rhombohedral BaTaO<sub>3</sub> (R-3m) / SevenNet-l3i5 (machine-learned potential) / atomic volume: 14.1 Å3/atom
orthorhombic Cd<sub>2</sub>SSe (Pmn2<sub>1</sub>) / r2SCAN meta-GGA / atomic volume: 27.1 Å3/atom
orthorhombic TlPbI<sub>3</sub> (Cmcm) / DFT (PBE) / atomic volume: 43.6 Å3/atom [experimental value: volume 40.81 Å³/atom (diffraction)]
wurtzite BP / DFT (PBE) / atomic volume: 11.8 Å3/atom [experimental value: BP (F-43m): volume 11.77 Å³/atom (diffraction)]
tetragonal Li<sub>2</sub>MgHg (P4/mmm) / DFT (PBE) / atomic volume: 19.0 Å3/atom
trigonal Ga<sub>2</sub>AsSb (P3m1) / PET-OMAD-S+D3(BJ) (machine-learned potential) / atomic volume: 24.7 Å3/atom
cubic Li<sub>2</sub>AgSn (Fm-3m) / DFT-LDA / atomic volume: 15.7 Å3/atom [experimental value: volume 17.68 Å³/atom (diffraction)]
In4GaAsPSb3 (Cm) / PBE+D3 / atomic volume: 31.1 Å3/atom
Sn2SiGeO8 (Pmmm) / rigid-ion Morse (force field) / atomic volume: 10.4 Å3/atom
rock-salt NaCl (Fm-3m) / PBEsol+D3(BJ) / atomic volume: 20.9 Å3/atom [experimental value: volume 21.99 Å³/atom (293 K, diffraction)]
LaIn3 (R-3m) / PET-OMAD-S (machine-learned potential) / atomic volume: 26.0 Å3/atom
tetragonal LaYAl<sub>2</sub>O<sub>6</sub> (P4/mmm) / DFT (PBE) / atomic volume: 10.7 Å3/atom